Formula & Symmetry & System & measured & Functional & Remark & Result \\
\hline
Hf$_{3}$ZrO$_{8}$ & P$\bar{4}$m2, no. 115 & neutral F in an interstitial position ($\mathrm{F_{i}}$), supercell of 48 atoms & - & DFT (LDA) & - & largest shift of a host atom 0.230 Å \\
bismuth tellurium iodide & P3m1, no. 156 & sheet, 1 monolayer & - & PBE+D3(BJ) & doubtful & electron affinity 4.29 eV \\
(11$\bar{2}$0)-oriented copper indium oxide surface & P3m1, no. 156 & 7.0 Å thick film & - & MACE-MPA-0 (machine-learned potential) & - & surface energy 0.54 J/m2 \\
Cu$_{2}$InGaW$_{4}$O$_{16}$ & C2, no. 5 & - & - & DFT-r2SCAN & - & formation energy -2.02 eV/atom \\
tantalum monoarsenide & I4$_{1}$md, no. 109 & - & - & r2SCAN+D3(BJ) & - & bulk modulus 194 GPa \\
SrCu2Sb2 & P4/nmm & (110) surface, 4.5 Å film & - & WC & - & density of states within about 0.2 eV of the Fermi level 0.413 states/eV per atom \\
InAlSb$_{2}$ & P$\bar{4}$m2, no. 115 & neutral Al self-interstitial ($\mathrm{Al_{i}}$), 32-atom cell, μ$_{i}$ = μ$_{i}$(pure element) & - & DFT (LDA) & doubtful: it includes the strain energy of another functional's geometry & formation energy 1.70 eV \\
ReAg$_{2}$Cl$_{6}$ & R$\bar{3}$, no. 148 & sheet, thickness of 2 layers & - & r2SCAN+rVV10 & - & magnetic moment 0.33 μB/atom \\
(11$\bar{2}$0)-oriented CuPt-ordered InAlP$_{2}$ surface & - & 4.0 Å thick film & - & DFT-PBE & - & ionization potential 5.75 eV \\
(10$\bar{1}$0)-oriented In$_{6}$PN$_{5}$ surface & P31m, no. 157 & 16.4 Å thick film & - & DFT-PBEsol & - & calculated smallest direct gap 0.272 eV \\
dirhodium trioxide & R$\bar{3}$c, no. 167 & neutral O vacancy defect ($\mathrm{Vac_{O}}$), supercell of 40 atoms & undoped Rh2O3 (corundum, R-3c): optical gap 1.22 eV (298 K, indirect, reflectance) & DFT-r2SCAN & - & calculated widest gap near the Fermi level 0.429 eV; calculated gap between filled and empty levels 0.429 eV \\
(100)-oriented zirconium titanate surface & I$\bar{4}$m2, no. 119 & 5.8 Å thick film & bulk ZrTiO4 (alloy, Pbcn): band gap 3.65 eV (diffuse reflectance at room temperature) & DFT-PBEsol & - & calculated smallest direct gap 2.845 eV \\
(001)-oriented rutile titanium(IV) oxide surface & - & 7.4 Å thick film & ionisation energy 7.36 eV (single crystal, (001) face, photoelectron spectroscopy) & DFT-r2SCAN & - & ionization potential 5.95 eV \\
Ta$_{2}$NbC$_{3}$ & P$\bar{3}$m1, no. 164 & neutral Nb vacancy defect ($\mathrm{Vac_{Nb}}$), supercell of 24 atoms & - & DFT-PBE & - & density of states within about 0.4 eV of the Fermi level 0.284 states/eV per atom \\
tetragonal LaC2 & I4/mmm & S substituting for C, 1 in 16 & - & DFT-PBEsol & - & density of states within about 0.4 eV of the Fermi level 0.311 states/eV per atom \\
SiGeO$_{4}$ & F$\bar{4}$3m, no. 216 & - & - & HSE06@PBE & - & calculated band gap 6.23 eV \\
magnesium titanium trioxide & - & (0001) film, thickness ≈ 9 Å, Ge substituted for the outermost Mg & - & DFT-PBEsol & - & electron affinity 3.74 eV \\
CoIrNi$_{2}$Si$_{4}$ & P2$_{1}$/m, no. 11 & - & - & DFT-PBEsol & doubtful: it includes the strain energy of another functional's geometry & formation energy -0.61 eV/atom \\
cubic tin(IV) oxide & Pa$\bar{3}$, no. 205 & - & SnO2 (P42/mnm): volume 11.92 Å³/atom (diffraction) & DFT-PBE & - & volume 11.8 Å³/atom \\
(100)-oriented Pb$_{2}$SnTiO$_{6}$ surface & I4/m, no. 87 & 8.5 Å thick film & - & LAK & - & electron affinity 3.99 eV \\
Sn$_{2}$Si$_{3}$C$_{4}$Ge & Cm, no. 8 & - & - & r2SCAN+SOC & - & density of states within about 0.4 eV of the Fermi level 0.095 states/eV per atom \\
BaSrZr$_{2}$O$_{6}$ & P4/mmm, no. 123 & - & - & SevenNet-0 (machine-learned potential) & - & volume 15.1 Å³/atom \\
CsKAg$_{2}$O$_{2}$ & Immm, no. 71 & - & - & DFT-PBEsol & - & density 4.797 g/cm³; mean distance to the nearest neighbour 2.286 Å; lattice constant a 5.919 Å; lattice constant b 9.701 Å; lattice constant c 10.12 Å; mean distance from Cs to its 4 nearest neighbours 2.941 Å \\
SnGeSb$_{4}$Te$_{8}$ & Cm, no. 8 & sheet, 1 monolayer & - & PBE+D3(BJ) & - & cleavage energy 0.48 J/m2 \\
Li$_{2}$Ga$_{2}$TaVS$_{8}$ & C2/m, no. 12 & - & - & MACE-MPA-0 (machine-learned potential) & doubtful: the cell and its end members may not have kept one structure & energy of mixing from LiGaVS4 and LiGaTaS4 in the Imma structure -18.65 meV/atom \\
CoCu$_{3}$ & Cmcm, no. 63 & - & - & DFT-PBE & - & density of states within about 0.2 eV of the Fermi level 0.747 states/eV per atom; spin polarisation near the Fermi level -59.81 %; largest spin moment on one atom 1.568 μB \\
Cd2HgSe3 & P3m1 & - & - & DFT-PBEsol & - & volume 28.4 Å³/atom \\
VW2NbS8 & Pmm2 & neutral V-on-W antisite (site 2 of 2), 24-atom cell, from the pure elements & - & PET-OMat-S (machine-learned potential) & doubtful: it includes the strain energy of another functional's geometry & formation energy -0.38 eV \\
Si$_{2}$CGe & P3m1, no. 156 & Ga dopant on a Si site ($\mathrm{Ga_{Si}}$) (next to 4 C), 25% Ga doping & - & SCAN & - & density of states within about 0.4 eV of the Fermi level 0.135 states/eV per atom \\
β-Ga2O3 & C2/m & - & formation enthalpy -1089.1 kJ/mol (monoclinic, 298 K) & DFT (LDA) & doubtful: it includes the strain energy of another functional's geometry & formation energy -2.14 eV/atom \\
Zr$_{2}$AlN MAX phase & - & neutral Zr vacancy defect ($\mathrm{Vac_{Zr}}$), 32-atom cell, μ$_{i}$ = μ$_{i}$(pure element) & - & DFT-PBEsol & doubtful: it includes the strain energy of another functional's geometry & formation energy 3.92 eV \\
W$_{2}$MoReS$_{8}$ & - & sheet & - & DFT-r2SCAN & doubtful: it includes the strain energy of another functional's geometry & formation energy -0.77 eV/atom \\